Al2BP2As [I-4m2], +1% uniaxial strain along [100] by GGA-PBEsol → volume per atom 18 Å3/atom
Lu3Ru2In [P4/mmm] by HISS → volume per atom 21 Å3/atom
GaNi<sub>2</sub>Cu<sub>2</sub>Zr [No. 44], (001) plane strained biaxially by -1% by PET-OMat-S (machine-learned potential) → volume per atom 13 Å3/atom
alpha-TeO<sub>2</sub>, under uniaxial strain of -1.2% in the [100] direction by r2SCAN+rVV10 → volume per atom 15 Å3/atom; vs experimental value: unstrained TeO2 (P41212): volume = 14.66 Å³/atom (diffraction)
Ni<sub>2</sub>CoPt<sub>6</sub>Cd<sub>3</sub> [No. 12] by MACE-MPA-0 (machine-learned potential) → volume per atom 16 Å3/atom
CuAg2C3N3Se3 [Cm] by r²SCAN → volume per atom 23 Å3/atom
Cu<sub>4</sub>S<sub>3</sub>O [No. 121], under 7.5 GPa pressure by PET-MAD-S 1.6 (machine-learned potential) → volume per atom 14 Å3/atom
CdHg<sub>3</sub>Se<sub>2</sub>Te<sub>2</sub> [No. 25] by AM05 → volume per atom 31 Å3/atom
Pd2Ag2Ga [Fmmm] by HSE → volume per atom 16 Å3/atom
Sr2Si3Al [P-6m2] by r2SCAN-L → volume per atom 24 Å3/atom
Ga<sub>3</sub>SbNAs<sub>3</sub> [No. 38] by HSE → volume per atom 21 Å3/atom
GaIn<sub>4</sub>P<sub>3</sub>Sb<sub>2</sub> [No. 160], under 2 GPa pressure by MACE-MPA-0 (machine-learned potential) → volume per atom 28 Å3/atom
Cd<sub>2</sub>RuSc<sub>2</sub> [No. 139] by BLYP (remark: doubtful: it relaxed to a cell whose proportions differ from the given one's by over 8%) → volume per atom 21 Å3/atom
Ca2HfZrSbP3 [Pm], at 1 GPa by HSE → volume per atom 22 Å3/atom
AlAg<sub>7</sub> [No. 225] by r²SCAN → volume per atom 17 Å3/atom
tetragonal intermetallic Ni6Ga4AlIn [I4/mmm, #139] by GGA-PBEsol → volume per atom 12 Å3/atom